Computed values

compound & symmetry & case & method & result & expt. \\
\hline
Be$_{2}$Hg$_{2}$Se$_{3}$Te & Cm & - & PET-OMat-S (machine-learned potential) & lowest Γ-point phonon frequency excluding acoustic modes (imaginary reported as negative) 12.25 cm⁻¹ & - \\
Ga8Te3Se5 & P3m1 & +3% biaxial strain in the (0001) plane & r2SCAN+D3(BJ) & volume per atom 27.8 Å3/atom & - \\
orthorhombic iron tetraboride & - & +1% uniaxial strain along [010] & OFR2 & calculated electronic band gap 0.00 eV & unstrained FeB4 (Pnnm): band gap = 0 eV (a metal, no gap) \\
TaNbHf$_{2}$Se$_{6}$Te$_{2}$ & P3m1 & - & DFT-HSE06 & density of states within about 0.4 eV of the Fermi energy 0.334 states/eV per atom & - \\